Calculated properties

[DFT (PBEsol)] Mo3Si5Ge (space group C2): average volume per atom = 13 Å^3/atom
[SCC-DFTB (tight binding)] hexagonal diamond elemental silicon, -2.4% isotropic strain within the (11-20) plane: elastic strain energy = 15.92 meV/atom, average in-plane stress (tensile positive) = -5.318 GPa
[LC-ωPBE] rhombohedral KNaSr2Cl6 (space group R3, rhombohedral), -2.4% biaxial (10-10) strain at constant perpendicular cell length: calculated bandgap = 12.1 eV
[r2SCAN meta-GGA] orthorhombic NiPt (space group Amm2, orthorhombic): net magnetization = 0.6 μB/atom; vs measured: Ni0.5Pt0.5 (alloy, Fm-3m): saturation moment per atom 0.22 μB (average moment per atom)
[r²SCAN+rVV10] V2AlN (space group P63/mmc), on the lattice of Ti2AlN: DOS within ~0.2 eV of EF = 0.795 states/eV per atom
[TM] rhombohedral IrBO3 (space group R-3c, rhombohedral): calculated bandgap = 1.8 eV
[DD-r²SCANH] monoclinic C2N4O4S3 (space group C2/c, monoclinic), -1% isotropic strain within the (001) plane: calculated minimum direct band gap = 4.031 eV
[DFT (PBEsol)] monoclinic Cs4Pb4I3Cl9 (space group Pm, monoclinic), +3% isotropic strain within the (100) plane: conduction-band effective mass = 0.80 m_e